Computed values

BeMnO4Zn2 in No. 121 by HSE06 hybrid DFT -> magnetization M 0.62 μ_B/atom
vanadium disulfide (VS2) in No. 186 by TM -> magnetization M 0.27 μ_B/atom
B4Fe6MnPd in No. 38 by BEEF-vdW -> magnetization M 1.17 μ_B/atom
FeNiO3 in No. 148 by HSE06 hybrid DFT -> magnetization M 0.40 μ_B/atom
Co4GaY in No. 216, [001] axis strained uniaxially by -3% by AM05 -> magnetization M 0.75 μ_B/atom [measured: unstrained Co4GaY (alloy, P6/mmm): saturation moment per atom 0.7167 μB (4 K, magnetisation to 9 T)]
L12 Fe3Pt in Pm-3m, -1.5% biaxial strain in the (111) plane by DFT (PBEsol) -> magnetization M 1.95 μ_B/atom [measured: unstrained Fe3Pt (Cu3Au (L1_2) type, ordered, Pm-3m): saturation moment per atom 2.2 μB (extrapolated to 0 K, magnetization)]
ZrVI6 in P-31m by revPBE0 (remark: not the ground state) -> magnetization M 0.38 μ_B/atom
GeO4V in No. 82 by HSE06 hybrid DFT -> magnetization M 0.17 μ_B/atom
BiH4MoSr4 in No. 65 by DFT (PBEsol) -> magnetization M 0.47 μ_B/atom
MnFe2Si in Fm-3m, -1.5% uniaxial strain along [001] by HSE06 hybrid DFT -> magnetization M 2.39 μ_B/atom [measured: unstrained MnFe2Si (Fm-3m): saturation moment per atom 0.65 μB (magnetization)]
CrNi5 in Cmmm by DFT-LDA -> magnetization M 0.00 μ_B/atom
InNi3 in No. 194, [1-100] axis strained uniaxially by -1.6% by DFT (PBEsol) -> magnetization M 0.12 μ_B/atom
FeCoB2 in Imm2, on the lattice of FeRuB2 by DFT-LDA -> magnetization M 0.00 μ_B/atom
Sr2MnO4 in I4/mmm, +2.4% biaxial strain in the (100) plane by DFT-LDA (remark: not the ground state) -> magnetization M 0.43 μ_B/atom
FeSbV in No. 194, [1-100] axis strained uniaxially by +3% by HISS (remark: doubtful) -> magnetization M 1.00 μ_B/atom
Fe5Ni in P4/mmm, -1.5% uniaxial strain along [001] by LDA+SOC (remark: not the ground state) -> magnetization M 2.07 μ_B/atom